Calculated properties

(110) NiCu3 surface (P4/mmm), d_slab = 7.1 Å
functional: mBEEF
remark: doubtful: it includes the strain energy of another functional's geometry
surface energy: 1.66 J/m²

tetragonal LaVO4 (I41/amd), H substituting for O, 12.5% H
functional: TASK
remark: doubtful
calculated widest gap near the Fermi level: 2.958 eV
experimental value: undoped LaVO4 (monoclinic monazite, P21/c): band gap 3.4 eV (powder, 300 K, diffuse reflectance)

CoAsO4 (Imma), germanium atom occupying an arsenic lattice site, 1/4 substitution
functional: r2SCAN
lattice constant a: 5.630 Å
lattice constant b: 5.596 Å
lattice constant c: 7.946 Å
mean distance from the doped site to its 6 nearest neighbours: 1.911 Å
change in volume per atom: 0.186 %

(100) perovskite YFeO3 surface, d_slab = 8.3 Å
functional: HSE06
remark: doubtful: the run may have ended in a false, metastable or unconverged electronic or spin state
ionization potential: 4.79 eV

LuIr3B2 (P6/mmm), strontium atom occupying a lutetium lattice site, 1/6 substitution
functional: AM05
density of states within about 0.4 eV of the Fermi level: 0.337 states/eV per atom

TaRuB (Pmma), niobium atom occupying a tantalum lattice site (11-fold site), 1/12 substitution
functional: r2SCAN
remark: doubtful: the cells may differ in a second way, such as a distortion that only some of them made, so their differences needn't come from the stated change
lattice constant a: 10.79 Å
lattice constant b: 3.204 Å
lattice constant c: 6.304 Å
mean distance from the doped site to its 11 nearest neighbours: 2.641 Å
change in volume per atom: 0.099 %

RbAgI2 (I-4m2)
functional: r2SCAN
lattice constant a: 4.546 Å
lattice constant c: 15.25 Å

Y2ScAlO6 (R-3)
functional: evGW0@r2SCAN
calculated widest gap near the Fermi level: 6.846 eV
calculated gap between filled and empty levels: 6.846 eV

Sc2Ga3AlN6 (C2/m), carbon atom occupying a nitrogen lattice site (next to 2 Al, 1 Ga and 3 Sc), 1/18 substitution
functional: r2SCAN
lattice constant a: 10.07 Å
lattice constant b: 3.072 Å
lattice constant c: 8.516 Å
mean distance from the doped site to its 6 nearest neighbours: 2.168 Å
change in volume per atom: 0.835 %

Sr4HfO6 (R-3c), neutral hydrogen interstitial, 44-atom supercell, referenced to the pure elements
functional: r2SCAN
defect formation energy: 2.50 eV

Ta2NbFe9 (R-3m)
functional: BEEF-vdW
density of states within about 0.4 eV of the Fermi level: 1.081 states/eV per atom
spin polarisation near the Fermi level: -12.66 %
largest spin moment on one atom: 2.059 μB

HfGe5N8 (R-3m), neutral missing nitrogen atom (next to 4 Ge), supercell of 28 atoms
functional: MVS
calculated widest gap near the Fermi level: 0.307 eV
calculated gap between filled and empty levels: 0.000 eV

K5LiSb2 (R-3m)
functional: PBEsol
energy of formation: -0.42 eV per atom

Mg2SeTe (Cm), indium atom occupying a magnesium lattice site (site 4 of 4), 1/16 substitution
functional: GAM
remark: doubtful: the moment doesn't fit the electron count, so bands are partly filled on this k-mesh
net spin moment of the cell: 0.888 μB
largest spin moment on one atom: 0.244 μB

Sc2Bi3SbTe9 (Cm), zirconium atom occupying a bismuth lattice site (site 1 of 3), with 11.1% zirconium
functional: HSE06+D3(BJ)
remark: doubtful
calculated widest gap near the Fermi level: 0.848 eV

Sc2FePt (P4/mmm)
functional: r2SCAN
volume: 16.2 Å³ per atom

ZrPtSe2Te2 (P-3m1), bismuth atom occupying a platinum lattice site, 1/4 substitution
functional: optB86b-vdW
density of states within about 0.4 eV of the Fermi level: 0.381 states/eV per atom

Pd3SbO8 (R-3m), neutral missing oxygen atom (next to 2 Pd and 1 Sb), 24-atom supercell, referenced to the pure elements
functional: r2SCAN
defect formation energy: 1.79 eV

BaMg2AgSi (I4mm)
functional: r2SCAN
density of states within about 0.2 eV of the Fermi level: 0.419 states/eV per atom

SrCu2O2 (I41/amd)
functional: RS-DDH
calculated widest gap near the Fermi level: 3.449 eV
calculated gap between filled and empty levels: 3.449 eV
experimental value: band gap 3.3 eV

Zr5Al2Sb (Fmmm), neutral missing zirconium atom (14-fold site), 32-atom supercell, referenced to the pure elements
functional: LAK
remark: doubtful: it includes the strain energy of another functional's geometry
defect formation energy: 2.51 eV

PbTiAlSnO6 (Pm)
functional: PBEsol
remark: doubtful: the cell and its end members may not have kept one structure
energy of mixing from PbTi2SnO6 and PbAl2SnO6 in the Amm2 structure: 56.48 meV/atom

L21 NbCo2Al
functional: WC
density of states within about 0.4 eV of the Fermi level: 0.474 states/eV per atom
spin polarisation near the Fermi level: 26.02 %
largest spin moment on one atom: 1.020 μB
experimental value: ordered moment 0.67 μB (for Co)

HoVO4 (I41/a)
functional: HSE06
net moment: 0.67 μB per atom